{"formula": "AgHg7As16", "sg": "P1", "xc": "r2SCAN+rVV10", "computed bandgap [eV]": 0.00}
{"formula": "Hg16ZnBe15Te32", "sg": "I-4", "xc": "HSEsol", "computed bandgap [eV]": 1.87}
{"formula": "WGa15Si8Te8", "sg": "C2", "xc": "r2SCAN+rVV10", "computed bandgap [eV]": 0.00}
{"formula": "Li2PdO2", "sg": "Immm", "xc": "r²SCAN", "computed bandgap [eV]": 1.61}
{"formula": "CaNbO4", "sg": "P-1", "xc": "r²SCAN", "computed bandgap [eV]": 3.53}
{"formula": "calcium lanthanum sulfide", "sg": "I-42d", "xc": "HSE", "computed bandgap [eV]": 3.06, "measured": "CaLa2S4 (Th3P4 type, I-43d): band gap = 2.7 eV (powder)"}
{"formula": "LuSc15Ge16O56", "sg": "R-3m", "xc": "HSE", "computed bandgap [eV]": 5.64}
{"formula": "rhombohedral strontium uranate", "xc": "HSE", "computed bandgap [eV]": 3.55}
{"formula": "Ga2SiTe", "sg": "I-42d", "xc": "HSE", "computed bandgap [eV]": 1.45}
{"formula": "hexagonal diamond Si", "sg": "P63/mmc", "xc": "an optimally tuned hybrid", "computed bandgap [eV]": 0.97, "measured": "band gap = 1.2 eV (4-layer polytype, optical transmission)"}
{"formula": "HfTa2C2", "sg": "Immm", "xc": "GGA-PBEsol", "computed bandgap [eV]": 0.00}
{"formula": "Cs2PdAs2", "sg": "Cmcm", "xc": "HSE", "computed bandgap [eV]": 1.46}
{"formula": "Li2Zn2W2O9", "sg": "P-3c1", "xc": "HSE", "computed bandgap [eV]": 4.30}
{"formula": "ordered Hf0.5Zr0.5O2", "sg": "P-4m2", "case": "start: r²SCAN", "xc": "GW (G₀W₀@r2SCAN)", "computed bandgap [eV]": 6.38}
{"formula": "ordered In1.75Ga0.25O3", "sg": "C2/c", "xc": "an optimally tuned hybrid with spin-orbit coupling", "computed bandgap [eV]": 3.14}
{"formula": "MnTaO4", "sg": "I41md", "xc": "HSE", "computed bandgap [eV]": 2.66}